Simulation summary

crystal, symmetry, case, method, remark, result, experimental value
Ti2SeS5, Pm, -, r2SCAN+D3(BJ), doubtful, hole conductivity effective mass (directional harmonic mean) 0.899 m_0, -
Ga4TeSe3, Pmn21, "neutral Te vacancy, 32-atom cell", rVV10, -, mean radial displacement of the defect's first coordination shell (positive outward) -0.183 Å; maximum host-atom displacement 0.503 Å, -
AlB2-type MgB2, -, "Ga incorporated on the B sublattice (Ga_B), 1 out of 48", HSE06, -, N(E) within ~0.4 eV of EF 0.184 states/eV per atom, -
HfCrFeAl, F-43m, "neutral B in an interstitial position (B_i), 32-atom simulation cell, with respect to the elemental phases", r2SCAN, doubtful, formation enthalpy 2.79 eV, -
FeW3, Fm-3m, "(110) surface plane, 6.5 Å slab", PBEsol, -, surface formation energy 3.24 J m⁻², -
Rb2CuVS4, Fddd, -, r2SCAN, -, a-axis lattice constant 5.424 Å; unit-cell edge length b 13.43 Å; c lattice constant 23.60 Å, "a = 5.448, b = 13.31, c = 23.431 Å (X-ray diffraction, on the paper's own axes)"
Ir3Si, I4/mcm, "(101) surface plane, 4.4 Å slab", r2SCAN, -, surface formation energy 2.39 J m⁻², -
Sr3Nb4O12, Im-3, "Hf incorporated on the Nb sublattice (Hf_Nb), 1 out of 8", PET-MAD-S 1.6 (machine-learned potential), doubtful, substitution energy -2.26 eV, -
Fe7GaN2, Fm-3m, "neutral Fe vacancy (V_Fe) (12-fold site), 40-atom simulation cell, with respect to the elemental phases", PBEsol, -, formation enthalpy 1.03 eV, -
LaRhPdGa2, I-4m2, "Ag substituting for Pd, 1 in 5", optB88-vdW, -, substitution energy 1.44 eV, -
SiO2, I-42d, "Fe substituting for Si, 25% Fe", r2SCAN+rVV10, "doubtful: the cells may differ in a second way, such as a distortion that only some of them made, so their differences needn't come from the stated change", largest atomic spin magnetic moment 3.239 Bohr magnetons, -
MoRu4Ni3, Pmm2, -, PBEsol, -, N(E) within ~0.4 eV of EF 1.174 states/eV per atom; G_VRH 114.9 GPa; aggregate Young's modulus Y (VRH) 304.1 GPa; Poisson's ratio (Voigt–Reuss–Hill average) 0.324; longitudinal sound speed in the polycrystalline material 6.278 km s⁻¹; S-wave velocity of the polycrystalline material 3.206 km s⁻¹, -
In6Al2N5P3, Cm, "neutral P vacancy (V_P) (site 2 of 3), cell size N_atoms = 32", HISS, -, N(E) within ~0.4 eV of EF 0.101 states/eV per atom, -
BiF3, P-3c1, "(0001) surface, 10.7 Å film", PBEsol+D3, -, valence band maximum below the vacuum level 8.14 eV, -
SrMgZn2Si2, P-3m1, -, MACE-MPA-0 (machine-learned potential), -, lowest zone-center optical phonon frequency (negative if imaginary) 77.29 cm^-1, -
Mg4CdTe5, R3m, -, PET-MAD-S 1.6 (machine-learned potential), -, elastic constant C44 10.81 GPa; Poisson's ratio (Voigt–Reuss–Hill average) 0.348; longitudinal sound speed in the polycrystalline material 3.547 km s⁻¹; S-wave velocity of the polycrystalline material 1.713 km s⁻¹; θD from elastic constants 176.9 K, -
BaCa3Se4, Imma, -, SOGGA, -, calculated energy band gap 1.75 eV, -
NbMo5Pt2, P-4m2, "neutral Nb vacancy (V_Nb), 32-atom simulation cell, with respect to the elemental phases", OFR2, doubtful: it includes the strain energy of another functional's geometry, formation enthalpy 2.96 eV, -
Sn2Se3, P-3m1, "free-standing 2D crystal, layer number N = 1", MS0, doubtful: it includes the strain energy of another functional's geometry, heat of formation -0.32 eV atom⁻¹, -
MgAcGeBr, C2/m, -, rev-vdW-DF2, -, a-axis lattice constant 7.890 Å; unit-cell edge length b 4.557 Å; c lattice constant 13.85 Å; D_calc 5.486 g/cm3; mean nearest-neighbour distance 2.974 Å; average distance between Br and its 3 nearest neighbours 3.210 Å, -
SbSe2, -, "neutral Sb vacancy (V_Sb) in a sheet, cell size N_atoms = 48", LDA, doubtful, electron work function 5.57 eV, -
Sc3Si5, P31m, "neutral H in an interstitial position (H_i), cell size N_atoms = 24", rMS-RPBEl, -, N(E) within ~0.4 eV of EF 0.265 states/eV per atom, -
Al7P2AsSb4, R3m, "Si incorporated on the Sb sublattice (Si_Sb) (site 1 of 4), 1 out of 16", PBEsol, -, substitution energy 0.75 eV, -
SnGe2SiSe4S4, P2, -, LAK, -, effective mass of electrons 0.80 m_0, -
hexagonal GeSb4Te7, P-3m1, "Co substituting for Ge, 1 in 4", r2SCAN, "doubtful: the moment doesn't fit the electron count, so bands are partly filled on this k-mesh", total spin magnetic moment of the cell 2.778 Bohr magnetons; largest atomic spin magnetic moment 2.003 Bohr magnetons, -
MnHgTe2, R-3m, "(11-20) surface plane, 3.8 Å slab", r2SCAN, doubtful: it includes the strain energy of another functional's geometry, surface formation energy 0.06 J m⁻², -
powellite (CaMoO4), -, "As incorporated on the O sublattice (As_O), 1 out of 16", MS0, -, total spin magnetic moment of the cell 1 Bohr magnetons; largest atomic spin magnetic moment 0.305 Bohr magnetons, -
LaPd5Al2, I4/mmm, -, PBEsol, -, N(E) within ~0.2 eV of EF 0.298 states/eV per atom; G_VRH 51.37 GPa; aggregate Young's modulus Y (VRH) 137.3 GPa; elastic constant C11 208.7 GPa; elastic constant C12 101.3 GPa; elastic constant C13 112.5 GPa, -
In4Ga3P2As5, R3m, "neutral In vacancy (V_In) (site 2 of 4), 42-atom simulation cell, with respect to the elemental phases", r2SCAN+D3(BJ), doubtful: it includes the strain energy of another functional's geometry, formation enthalpy 3.56 eV, -
MgY4Ga3, P4/mmm, "neutral Ga vacancy (V_Ga) (site 2 of 3), cell size N_atoms = 32", HSE06, -, N(E) within ~0.4 eV of EF 0.522 states/eV per atom, -
SrFeSn3, Fmm2, -, PBEsol+DMFT, -, largest long-lived d-shell local moment in the paramagnetic state 0.840 Bohr magnetons; maximum instantaneous local moment of a d shell 1.888 Bohr magnetons; effective mass enhancement 1.626, -
Cd5ZnS2Se4, Cm, "neutral S self-interstitial (S_i), 36-atom simulation cell, with respect to the elemental phases", HSE06, doubtful: it includes the strain energy of another functional's geometry, formation enthalpy 1.29 eV, -